Q: What does r²SCAN give for ScSn3Si4 (space group Pm-3m)?
A: The near-Fermi-level density of states (DOS, window half-width ≈ 0.2 eV) is 0.581 states/eV per atom.

Task: estimate the vdW-DF2 result for BaAlGa (space group P6̄m2) (remark: without LO-TO splitting).
Answer: top zone-centre optical mode 238 cm-1

Task: estimate the PET-OMAD-S (machine-learned potential) result for SrCaPt₃O₈ (space group R3m) ([112̄0] axis strained uniaxially by -1.6%).
Answer: mean atomic volume 13.5 A^3/atom

Q: What does GGA-PBEsol give for NiAs-type MoN (space group P6₃/mmc) ([0001] axis strained uniaxially by -3%)?
A: The mean atomic volume is 9.7 A^3/atom.
In the lab, unstrained MoN (P63mc) shows a volume of 10.01 Å³/atom (diffraction).

Task: estimate the PBE+SOC result for a nanosheet of Sc₂Se₂Te (+2.4% in-plane biaxial strain).
Answer: m_e* 0.96 m_0

Q: What does HSE06@PBE give for Rb₃Au₃Sb₂ (space group R3̄m)?
A: The computed lowest direct bandgap is 1.681 eV.

Task: estimate the GGA-PBEsol result for TiSn₃O₈ (space group Cmmm).
Answer: mean atomic volume 11.8 A^3/atom

Task: estimate the optB88-vdW result for cubic perovskite SrTiO₃ ([001] axis strained uniaxially by +2%) (remark: without LO-TO splitting).
Answer: top zone-centre optical mode 530 cm-1
Measurements on unstrained SrTiO3 (cubic perovskite, Pm-3m) find a highest zone-centre phonon of 544 cm⁻¹ (single crystal, 300 K, infrared ellipsometry).